## RhAlF6 (R-3)
vdW-DF results
atomic volume: 11.8 Å3/atom

## ZnSn3O4 (Amm2)
r2SCAN+rVV10 results
atomic volume: 17.1 Å3/atom

## NbTaY2O8 (P2)
PBEsol results
atomic volume: 12.1 Å3/atom

## Ag4S3O3 (P1), (100) plane strained biaxially by +2%
r2SCAN results
atomic volume: 16.8 Å3/atom

## SiSSe (P2_1/c)
LDA results
atomic volume: 23.4 Å3/atom

## InAl2NSb2 (Cm)
HSE06 results
atomic volume: 22.8 Å3/atom

## Pd2SiGeS8 (P-1)
HSE06+D3(BJ) results
atomic volume: 17.8 Å3/atom

## Ti4MoC5 (I4/m)
PBEsol results
atomic volume: 9.9 Å3/atom

## NaClF (I4/mmm)
r2SCAN results
atomic volume: 17.1 Å3/atom

## Al4In4NAs7 (R3m)
LDA results
atomic volume: 23.2 Å3/atom

## PbMgSSe (P4/mmm)
PBEsol results
atomic volume: 23.7 Å3/atom

## Ni2Ga2Sn (P-3m1)
HSE06 results
atomic volume: 15.2 Å3/atom

## PdRu2Hf3 (P4/mmm)
r2SCAN results
atomic volume: 17.3 Å3/atom

## Ag4I3Br (I-42m)
r2SCAN+D3(BJ) results
atomic volume: 33.4 Å3/atom

## 4H-carborundum, (10-10) plane strained biaxially by -0.5%
GFN1-xTB (tight binding) results
atomic volume: 11.2 Å3/atom
lab value: unstrained SiC (R3m): volume = 10.33 Å³/atom (diffraction)

## Al6PAs2Sb3 (P3m1), -0.75% biaxial strain in the (0001) plane
r2SCAN results
atomic volume: 25.4 Å3/atom

## Mo3WTe8 (Imm2)
r2SCAN+rVV10 results
atomic volume: 25.7 Å3/atom

## AuTiZr2 (P4/mmm)
EAM (force field) results
atomic volume: 20.9 Å3/atom

## Mg5CaSe6 (C2/m), (100) plane strained biaxially by -1%
SevenNet-l3i5+D3(BJ) (machine-learned potential) results
atomic volume: 20.6 Å3/atom

## Ge2C3 (R3m)
r2SCAN results
atomic volume: 10.8 Å3/atom

## Ag5MgSr (I-4m2), +0.75% uniaxial deformation along [001]
PBEsol results
atomic volume: 20.0 Å3/atom

## NiTe (R-3m)
LDA results
atomic volume: 19.9 Å3/atom
lab value: NiTe (P63/mmc): volume = 18.15 Å³/atom (diffraction)

## PbCdLi2O4 (I-42m)
PBEsol results
atomic volume: 12.6 Å3/atom

## Hg2Cd2SnSe5 (I-4m2)
LDA results
atomic volume: 29.3 Å3/atom

## VGaLi2O4 (I-4)
MACE-MPA-0 (machine-learned potential) results
atomic volume: 11.6 Å3/atom

## ZnPt2Ru (I-4m2)
MS2 results
atomic volume: 14.1 Å3/atom

## Ga6Se5S (P3m1), +0.8% uniaxial deformation along [1-100]
rVV10 results
atomic volume: 25.2 Å3/atom

## Mo3Ta (P4/nmm)
LDA results
atomic volume: 15.6 Å3/atom

## Mg2BaAs2O8 (R-3), at 1.5 GPa
r2SCAN results
atomic volume: 12.7 Å3/atom

## Ni2AuAg3 (P4/mmm)
OFR2 results
atomic volume: 14.6 Å3/atom

## Ta2Mg2O7 (C2/m)
PBEsol results
atomic volume: 13.5 Å3/atom

## cinnabar-type mercury(II) selenide
r2SCAN results
atomic volume: 27.8 Å3/atom
lab value: HgSe (F-43m): volume = 28.07 Å³/atom (diffraction)